Relaxed structures from a DFT study of B on Al's site in Al2O3 (R-3c)

They can include metastable forms and reference structures, such as a clean host or a free molecule. Learned potentials proposed many of the starting structures, and made any amorphous part.

A periodic cell (Al31BO48, charge +1, atomic moments summing to 0.9 μB), relaxed in r2SCAN with forces of up to 0.23 eV/Å left:
80
Lattice="-4.7595 -8.2436 0 -9.5189 0 0 -4.7595 -2.7479 -8.6638" pbc="T T T"
Al -11.82 -4.137 -8.48
Al -9.547 -8.279 -8.417
Al -14.269 -8.223 -8.425
Al -7.17 -4.161 -8.45
O -13.357 -9.621 -7.569
O -11.173 -8.368 -7.568
O -15.939 -8.348 -7.585
O -8.792 -6.798 -7.579
O -13.566 -6.691 -7.583
O -10.982 -5.506 -7.584
O -6.191 -5.464 -7.579
O -8.801 -4.267 -7.586
O -11.126 -2.626 -7.601
O -6.646 -2.631 -7.583
O -8.589 -9.789 -7.508
O -13.483 -4.041 -7.484
B -13.397 -2.807 -6.876
Al -11.914 -6.873 -6.725
Al -7.146 -6.836 -6.727
Al -9.489 -2.773 -6.726
Al -9.541 -5.507 -6.251
Al -11.822 -9.625 -6.193
Al -16.55 -9.512 -6.236
Al -14.32 -5.453 -6.209
O -12.807 -2.752 -5.563
O -14.98 -9.721 -5.402
O -12.64 -8.118 -5.413
O -7.865 -8.131 -5.415
O -15.213 -6.876 -5.415
O -10.457 -6.86 -5.403
O -12.645 -5.592 -5.42
O -7.892 -5.618 -5.414
O -10.264 -4.009 -5.416
O -8.073 -2.756 -5.405
O -10.292 -9.683 -5.304
O -5.547 -4.073 -5.31
Al -14.268 -8.226 -4.555
Al -9.53 -8.242 -4.566
Al -11.898 -4.152 -4.553
Al -7.184 -4.14 -4.546
Al -4.861 -2.733 -4.165
Al -11.905 -6.875 -4.087
Al -7.143 -6.877 -4.083
Al -9.526 -2.742 -4.084
O -8.793 -6.986 -3.25
O -3.85 -4.1 -3.275
O -11.19 -2.855 -3.274
O -4.032 -1.285 -3.271
O -10.988 -8.217 -3.21
O -6.217 -8.247 -3.24
O -13.557 -6.974 -3.236
O -11.19 -5.383 -3.238
O -6.444 -5.405 -3.211
O -8.622 -4.124 -3.239
O -6.456 -2.869 -3.211
O -8.801 -1.257 -3.236
Al -9.527 -5.507 -2.415
Al -4.778 -5.486 -2.419
Al -7.146 -1.365 -2.426
Al -2.401 -1.378 -2.426
Al -9.521 -8.26 -1.946
Al -14.282 -8.246 -1.915
Al -11.924 -4.136 -1.931
Al -7.149 -4.11 -1.911
O -12.614 -8.359 -1.077
O -7.88 -8.366 -1.103
O -10.222 -6.756 -1.087
O -12.834 -5.528 -1.053
O -8.076 -5.476 -1.066
O -5.493 -4.258 -1.078
O -10.274 -4.247 -1.087
O -3.11 -2.657 -1.085
O -10.443 -1.372 -1.053
O -5.67 -1.396 -1.091
O -5.49 -6.783 -1.043
O -7.893 -2.62 -1.044
Al -11.843 -6.886 -0.287
Al -7.163 -6.857 -0.272
Al -9.558 -2.783 -0.278
Al -4.755 -2.785 -0.244
